First-principles data

Task: estimate the HSE12 result for InBi in P4/nmm (+0.8% biaxial strain in the (110) plane).
Answer: calculated band-gap energy 0.00 eV

Q: What does DFT-r2SCAN give for Pb₈S₅Se₃ in Cm (Cm atomic arrangement with 50% mixed pairs)?
A: The heat of formation is -0.67 eV per atom.

Q: What does HSE06+D3(BJ) give for C2H12Ga2N2 in P21/c (remark: doubtful: it includes the strain energy of another functional's geometry)?
A: The heat of formation is -0.12 eV per atom.

Task: estimate the DFT-PBEsol result for Mg₄Sn₄TeSSe₆ in Cm.
Answer: harmonic mean of the directional hole effective masses 0.504 m_0

Task: estimate the DFT-PBEsol result for Sn₄Ge₂S₃Te₃ in P2/m.
Answer: cell volume per atom 26.2 Å³ per atom

Q: What does r²SCAN0 give for BaPb5ZrO8 in Immm?
A: The calculated band-gap energy is 2.56 eV.

Task: estimate the DFT-r2SCAN result for CdMnTe₂ in R3m (remark: not the ground state).
Answer: min. optical phonon freq. at Γ (imag. as negative) 33.45 cm⁻¹

Q: What does vdW-DF3-opt2 give for Li₃InSc₈Ni₄ in I4/mmm?
A: The average DOS within approximately ±0.4 eV of the Fermi level is 0.848 states/eV per atom.

Q: What does DFT-r2SCAN give for TaCo₆Ag₅ in Cmmm?
A: The cell volume per atom is 14.4 Å³ per atom.

Q: What does MACE-MPA-0 (machine-learned potential) give for Sc₅FeAg₄ in P4/mmm?
A: The heat of formation is -0.24 eV per atom.

Q: What does B3LYP give for Ti4SnS10 in C2/m (+3.6% biaxial strain in the (001) plane)?
A: The calculated Eg (direct) is 1.504 eV.

Task: estimate the AM05 result for W2C in P-31m.
Answer: cell volume per atom 12.3 Å³ per atom

Task: estimate the DFT-r2SCAN result for 2H-CuCrO₂.
Answer: net magnetization 0.75 Bohr magnetons per atom

Q: What does WC give for 2H-AgAlO₂ ([112̄0]–[11̄00] shear strain: +1.2%)?
A: The calculated band-gap energy is 1.49 eV.
When unstrained AgAlO2 (Pna21) is measured, the band gap is 2.8 eV (powder).

Task: estimate the MACE-MPA-0+D3(BJ) (machine-learned potential) result for AgBGeO₄ in I4̄ (remark: without LO-TO splitting).
Answer: maximum zone-center phonon frequency (no LO-TO splitting) 912 cm⁻¹

Q: What does DFT-r2SCAN give for Mg2ScWO6 in C2/m?
A: The heat of formation is -2.82 eV per atom.

Q: What does PBEsol0 give for beta-MgMoO₄?
A: The calculated band-gap energy is 6.09 eV.
As measured, it has an optical gap of 4.97 eV (the energy at which the edge's Urbach tails converge, from 100 to 500 K, by optical absorption, on a single crystal).

Task: estimate the DFT (LDA) result for TaZrAl4 in F-43m.
Answer: heat of formation -0.36 eV per atom

Task: estimate the DFT-PBEsol result for CaLaAg₂Pb₂ in P3̄m1.
Answer: C33 65.06 GPa, C44 31.15 GPa, VRH Poisson's ratio 0.248, vL (polycrystal) 3.382 km s⁻¹, isotropic aggregate VS 1.957 km s⁻¹ and θD from elastic constants 219.7 K

Task: estimate the PBEsol+D3(BJ) result for C₁₂H₁₈Cd₂Cl₄N₆S₂ in P1̄.
Answer: calculated band-gap energy 3.07 eV

Task: estimate the DFT-HSE06 result for CoNiInSb in Pmma (+3% biaxial strain in (100), no Poisson relaxation).
Answer: calculated band-gap energy 0.00 eV

Task: estimate the DFT-PBEsol result for Y₃Ni₂MnAl₃ in P6̄2m ((0001) plane strained biaxially by -1.5%).
Answer: net magnetization 0.34 Bohr magnetons per atom

Task: estimate the DFT (LDA) result for SbAs₅S₃Se₆ in Cm.
Answer: calculated Eg (direct) 0.487 eV

Task: estimate the DFT-r2SCAN result for GdNiAl₄Ge₂ in R3̄m.
Answer: average DOS within approximately ±0.2 eV of the Fermi level 0.181 states/eV per atom, spin polarization around the Fermi energy 7.37 % and largest local spin magnetic moment μ_spin 6.806 μ_B